Ni [Fm-3m]; AM05; a-axis length: 3.461 Å [measured: a = 3.524 Å (fcc, 298 K)]
γ-CsPbI3 [Pnma]; SCAN; a-axis length: 9.047 Å; lattice parameter b: 12.532 Å; c-axis lattice parameter: 8.498 Å [measured: a = 10.45, b = 4.796, c = 17.76 Å (295 K, diffraction, on the paper's own axes)]
B1 PbTe; revPBE+D3 (remark: of the electrons alone, at long wavelengths); n: 5.30; birefringence Δn: 0.000 [measured: refractive index 5.66 (at 10000 nm, 300 K)]
B3 BeSe; DFT (PBEsol); formation enthalpy: -0.80 eV/atom